Computed values

According to SCAN, half-Heusler TiNiSn [F-43m] (+2.25% biaxial strain in the (001) plane) has a softest optical mode frequency at q = 0 (negative if unstable) of 207.6 1/cm.
At the PET-OMat-S+D3(BJ) (machine-learned potential) level, In3GaSbAs3 [Pmm2, no. 25] (-1% biaxial strain in the (001) plane) shows a strain energy of 1.281 meV per atom and an average in-plane stress (tensile positive) of -0.709 GPa.
At the PBE+D3(BJ) level, NbPtSe2Te2 [P2/m] (at 1 GPa) shows a cell length a of 5.688 angstrom, a cell parameter along the b axis of 3.668 angstrom, a cell length c of 6.734 angstrom, a ρ of 8.293 g/cm3, a nearest-neighbor distance averaged over all atoms of 2.629 angstrom and a minimum first-shell distance around Te of 2.687 angstrom.
At the HSE06@PBE level, a two-dimensional crystal of Cd5SnO6 (remark: doubtful) shows an electron affinity (EA) of 3.50 eV.
According to RPBE+SOC, L12 Pt3In [Pm-3m] has an electronic density of states near the Fermi level (within about 0.2 eV) of 0.718 states/eV per atom and an average vF of 3.399 10⁵ m/s.
According to GGA-PBE, KAgGeS3 [P21] (remark: doubtful) has a hole conductivity effective mass (directional harmonic mean) of 2.684 m₀.
At the MACE-MPA-0+D3(BJ) (machine-learned potential) level, Zn2SnGeO6 [R3, no. 146] (remark: without LO-TO splitting) shows a highest Γ-point phonon frequency of 685 1/cm.
At the PBE+D3(BJ) level, Ca2AgSn [Amm2, no. 38] (+2.4% biaxial strain in the (100) plane) (remark: doubtful: the k-mesh, or the interpolation on it, may be too coarse) shows an electronic density of states near the Fermi level (within about 0.2 eV) of 0.576 states/eV per atom and an average vF of 4.116 10⁵ m/s.
According to GGA-PBE, ScAlN2 [P3m1, no. 156] (at 5 GPa) has a computed bandgap energy of 3.31 eV.
At the GGA-PBE level, a two-dimensional crystal of PbZnTe2 (remark: doubtful) shows an electron affinity (EA) of 4.30 eV.
At the GGA-PBEsol level, B2 TiRu [Pm-3m] shows a ρ of 8.725 g/cm3, a nearest-neighbor distance averaged over all atoms of 2.641 angstrom, a cell length a of 3.049 angstrom and an average of the 8 shortest interatomic distances from the Ti site of 2.641 angstrom. Experimentally, it has a = 3.067 Å (B2).
According to MACE-MPA-0 (machine-learned potential), HfGeO4 [P-4m2, no. 115] has a C11 of 271.8 GPa, a C12 of 268.9 GPa, a C13 of 64.12 GPa, a C33 of 163.1 GPa and a C44 of -302.7 GPa.
According to CHGNet 0.3.0 (machine-learned potential), In3GaSe4 [I-42m, no. 121] (-0.5% biaxial strain in the (001) plane) has a V/N of 27.9 Å^3/atom.
According to PBE+D3(BJ), CsLuS2O8 [C2/m, no. 12] has an E_f of -2.08 eV per atom.
At the MACE-MPA-0 (machine-learned potential) level, CaPbTi2O6 [Pmm2, no. 25] shows a G_VRH of 41.97 GPa, a Young's modulus E in the Hill approximation of 106.8 GPa, a Poisson's ratio from the Hill-averaged bulk and shear moduli of 0.272, a polycrystalline longitudinal sound velocity of 5.035 km/s, a polycrystalline shear wave velocity of 2.818 km/s and a Debye temperature from elastic constants of 389.4 K.
According to r²SCAN, Ca3Pb [Pm-3m] (-0.8% uniaxial strain along [001]) (remark: doubtful) has an electronic density of states near the Fermi level (within about 0.2 eV) of 0.140 states/eV per atom.
At the revPBE level, rock salt TiN [Fm-3m, no. 225] shows an electronic density of states near the Fermi level (within about 0.2 eV) of 0.435 states/eV per atom, an average vF of 6.888 10⁵ m/s, a direction-averaged ωp of 7.562 eV and a direction-averaged ρλ of 6.112 10⁻¹⁶ Ω m². As measured, TiN (Fm-3m) has a plasma energy of 7 eV.
At the GGA-PBEsol level, Ti2WMoSi4 [Pmm2] (-3% biaxial strain in the (001) plane) shows an electronic density of states near the Fermi level (within about 0.2 eV) of 0.479 states/eV per atom, a strain energy of 22.80 meV per atom and an average in-plane stress (tensile positive) of -7.846 GPa.
At the GGA-PBEsol level, MnFeCo3Ni3 [R-3m] (+0.75% biaxial strain in the (0001) plane) shows a strain perpendicular to the (0001) plane of -0.342 %.
At the CHGNet 0.3.0+D3(BJ) (machine-learned potential) level, LaBiAl2O6 [R32, no. 155] (-0.75% biaxial strain in the (0001) plane) shows a V/N of 10.8 Å^3/atom.
At the rev-vdW-DF2 level, SnReSe4 [P3m1, no. 156] (on the lattice of SnReS4) shows an electronic density of states near the Fermi level (within about 0.2 eV) of 0.619 states/eV per atom, a near-EF spin polarization of 56.56 % and a maximum spin magnetic moment on a single atom of 0.735 μ_B.
At the GGA-PBE level, GeSi2O6 [C2, no. 5] (remark: doubtful) shows a hole conductivity effective mass (directional harmonic mean) of 3.405 m₀.
At the GGA-PBE level, Ge2Sb2Te5 [Cm, no. 8] shows a computed bandgap energy of 0.00 eV. Measurements on Ge2Sb2Te5 (hexagonal) find an optical gap of 0.5 eV (indirect, r = 2, approximate, Tauc plot).
At the GGA-PBEsol level, NaSn2As2 [R-3m, no. 166] shows a V/N of 25.5 Å^3/atom. In the lab, it shows a volume of 25.55 Å³/atom (diffraction).